Calculated properties

Calculations on Ag2USi2 (P4/nmm) with r2SCAN yield a V/N of 19 A^3/atom.
With PET-OMat-S (machine-learned potential), we obtain for AlPt3 (Cmmm) a V/N of 15 A^3/atom.
With PBEsol, we obtain for TlU2Se6 (Immm) ((001) biaxial strain, ε = +2.4%) a V/N of 26 A^3/atom. Experiment gives unstrained TlU2Se6 (Immm) a volume of 26.97 Å³/atom (100 K, diffraction).
Calculations on SnMnPAs (I212121) with PET-OMat-S (machine-learned potential) (remark: not the ground state; doubtful: it relaxed to a cell whose proportions differ from the given one's by over 8%) yield a V/N of 25 A^3/atom.
Calculations on Mg3Zn3Se2Te4 (Cm) with PBEsol yield a V/N of 28 A^3/atom.
Calculations on Cu5SrTe6 (C2/m) with r2SCAN yield a V/N of 25 A^3/atom.
Calculations on Pb5SnTe6 (C2/m) with LDA yield a V/N of 32 A^3/atom.
Calculations on indium oxide (P63mc) (12 GPa) with CHGNet 0.3.0 (machine-learned potential) yield a V/N of 12 A^3/atom. When In2O3 (R-3c) at ambient pressure is measured, the volume is 12.61 Å³/atom (diffraction).
With PBEsol, we obtain for Nb5Mo3 (P4/mmm) (-1.6% uniaxial strain along [001]) a V/N of 16 A^3/atom.
Calculations on Ba2Ca2AsBiS (I4mm) with PBEsol yield a V/N of 33 A^3/atom.
Calculations on CdAlZn6Ca8 (Cmmm) with PET-OMat-S (machine-learned potential) yield a V/N of 26 A^3/atom.
Calculations on C2H8MgN2O4S2 (P21/c) (8 GPa) with HSE06+D3 yield a V/N of 9 A^3/atom. As measured, C2H8MgN2O4S2 (P21/c) at ambient pressure has a volume of 12.83 Å³/atom (diffraction).
With HISS, we obtain for WPt2Cd (P4/mmm) a V/N of 16 A^3/atom.
Calculations on C7H3ClN2O2 (P-1) (1.5 GPa) with PET-MAD-S 1.6+D3(BJ) (machine-learned potential) yield a V/N of 11 A^3/atom. Experiment gives C7H3ClN2O2 (P-1) at ambient pressure a volume of 12.91 Å³/atom (294 K, diffraction).
Calculations on In2PdF5 (P4/mmm) with PBEsol yield a V/N of 18 A^3/atom.
With r2SCAN, we obtain for Ni3RuV2 (P4/mmm) a V/N of 12 A^3/atom.
Calculations on ZnRu3Ta8 (P4/mmm) (12 GPa) with PET-OMat-S (machine-learned potential) yield a V/N of 16 A^3/atom.
With r2SCAN, we obtain for Al3InAs2P2 (P3m1) a V/N of 23 A^3/atom.
With r2SCAN, we obtain for ScZr2Rh4Zn (R-3m) (+1.5% biaxial strain in the (11-20) plane) a V/N of 16 A^3/atom.
With r2SCAN+SOC, we obtain for neptunium (P4/nmm) ((001) biaxial strain, ε = +3.6%) a V/N of 19 A^3/atom. As measured, unstrained Np (Pnma) has a volume of 19.22 Å³/atom (diffraction).
Calculations on Zn2SnCdO4 (Imm2) with SevenNet-0+D3(BJ) (machine-learned potential) yield a V/N of 15 A^3/atom.
With PBEsol, we obtain for TiCoCu (I4mm) (at 5 GPa) a V/N of 12 A^3/atom.
Calculations on C10H8Cl2F2N2Pt (P-1) (0.5 GPa) with r2SCAN+D3(BJ) yield a V/N of 11 A^3/atom. As measured, C10H8Cl2F2N2Pt (P-1) at ambient pressure has a volume of 11.95 Å³/atom (150 K, diffraction).
With r2SCAN, we obtain for Zr3C4 (Immm) a V/N of 12 A^3/atom.